| Compound | Symmetry | Case | Functional | Remark | Result | experiment |
|---|---|---|---|---|---|---|
| tetragonal SnCuNi2 | #139 | under biaxial strain of +1% in the (001) plane | PET-MAD-S 1.6 (machine-learned potential) | - | lowest optical phonon at the zone centre (negative if imaginary) 141.8 cm⁻¹ | - |
| monoclinic Ni2Mo3 | #12 | - | DFT-PBEsol | - | formation energy 0.0 eV/atom | - |
| LiTaRuSi | F-43m | - | WC | - | electron effective mass 0.34 m_e | - |
| cubic AgCdYCa | #216 | - | DFT-HSE06 | - | elastic constant C44 32.60 GPa; Poisson's ratio (Hill average) 0.283; longitudinal speed of sound in a polycrystal 3.771 km/s; transverse speed of sound in a polycrystal 2.074 km/s; elastic Debye temperature 232.2 K | - |
| monoclinic HgSn2O2Cl2 | #12 | - | DFT-PBEsol | - | bulk modulus 24 GPa | - |
| cubic TaZr3N | #221 | - | SevenNet-0 (machine-learned potential) | - | volume 19 Å³/atom | - |
| hexagonal Ir3YB2 | #191 | - | DFT-HSE06 | - | density of states within about 0.2 eV of the Fermi level 0.194 states/eV per atom | - |
| orthorhombic Ga3InSbAs3 | #38 | at p = 0.5 GPa | DFT-r2SCAN | - | longest distance from Ga to its first shell of neighbours 2.639 Å; change in volume -0.777 % | - |
| tetragonal SnAg2CaSe4 | #82 | - | PET-MAD-S 1.6 (machine-learned potential) | - | volume 30 Å³/atom | - |
| alpha-SnS | - | under biaxial strain of +3% in the (100) plane | SCAN | doubtful: the result may owe much to the strain of another method's geometry | calculated smallest direct gap 1.550 eV | unstrained SnS (orthorhombic puckered-layer (Pmcn), Pnma): smallest direct gap = 1.28 eV (300 K, polarized reflection/transmission) |
| TiAuAl | I4mm | - | PET-OMAD-S (machine-learned potential) | - | lowest optical phonon at the zone centre (negative if imaginary) 120.2 cm⁻¹ | - |
| hexagonal PbSnSe2 | #186 | - | optB88-vdW | doubtful: it relaxed to a cell whose proportions differ from the given one's by over 8% | volume 35 Å³/atom | - |
| trigonal Ti2HfS6 | #162 | under biaxial strain of -0.5% in the (0001) plane | vdW-DF-cx | - | lowest optical phonon at the zone centre (negative if imaginary) 72.23 cm⁻¹ | - |
| tetragonal Zn2SiO4 | #121 | - | PBEsol on HSE06 bands with spin–orbit coupling | - | electron mobility at 300 K (mean over directions) 91.24 cm²/(V s); electron mobility at 300 K (in the basal plane) 90.82 cm²/(V s); electron mobility at 300 K (along c) 92.08 cm²/(V s) | - |
| monoclinic In2Si2O7 | #14 | - | DFT-PBEsol | - | formation energy -2.3 eV/atom | - |
| PdAuSb2 | P-3m1 | - | PBEsol+DMFT | - | largest lasting moment of a d shell in the paramagnet 0.014 μB; largest instantaneous moment of a d shell 0.726 μB; mass enhancement of the quasiparticles 1.006 | - |
| orthorhombic Bi2CaBaO4I2 | #38 | under biaxial strain of +2% in the (001) plane | DFT-HSE06 | - | calculated smallest direct gap 4.063 eV | - |
| cubic PtGe2 | #225 | - | RPA@PBEsol | doubtful: it includes the strain energy of another functional's geometry | formation energy -0.3 eV/atom | - |
| Ti3InN | Cmmm | - | DFT-PBEsol | - | bulk modulus 139 GPa | - |
| triclinic Co4As2P2SeS3 | #1 | - | PET-OMat-S (machine-learned potential) | - | formation energy -0.5 eV/atom | - |
| B11 TiAg | P4/nmm | - | DFT-PBEsol | - | volume 17 Å³/atom | TiAg (P4/mmm): volume = 17.17 Å³/atom (diffraction) |
| trigonal BiAuAs | #156 | - | DFT-HSE06 | - | volume 23 Å³/atom | - |
| AuCNS | R3m | - | PET-MAD-S 1.6 (machine-learned potential) | without LO-TO splitting | highest zone-center phonon 2138 cm-1 | - |
| α-GeSe | #62 | - | sX-LDA | - | calculated band gap 1.1 eV | band gap = 1.08 eV (powder, optical reflectance) |
| ZrMo3Ge2 | I4mm | - | DFT-r2SCAN | - | volume 17 Å³/atom | - |
| CsKSe | F-43m | - | DFT-PBEsol | - | static dielectric constant 7 | - |
| tetragonal Al3Rh2Nb | #123 | under biaxial strain of -1% in the (001) plane | DFT-PBEsol | without LO-TO splitting | highest zone-center phonon 400 cm-1 | - |
| NbIr5Al4 | P4/mmm | - | HSE12+SOC | - | calculated band gap 0.0 eV | - |
| tetragonal CuCaBa | #107 | - | DFT-r2SCAN | - | density of states within about 0.2 eV of the Fermi level 0.956 states/eV per atom; mean Fermi velocity 3.585 10⁵ m/s; Drude plasma energy (mean over directions) 3.601 eV; Drude plasma energy (in the basal plane) 3.643 eV; Drude plasma energy (along c) 3.515 eV; resistivity times mean free path, ρλ (mean over directions) 17.73 10⁻¹⁶ Ω m² | - |
| cubic Pd7InAu4 | #215 | - | SevenNet-0 (machine-learned potential) | - | highest zone-centre vibration of the computed cell 170.4 cm⁻¹ | - |
| tetragonal AlGaScN3 | #107 | under biaxial strain of +4.5% in the (110) plane | DFT-PBEsol | - | volume 10 Å³/atom | - |
| ZnAlInO4 | Imma | - | r2SCAN+D4 | - | mean electronic relative permittivity 3.716; long-wavelength refractive index (mean over directions) 1.928 | - |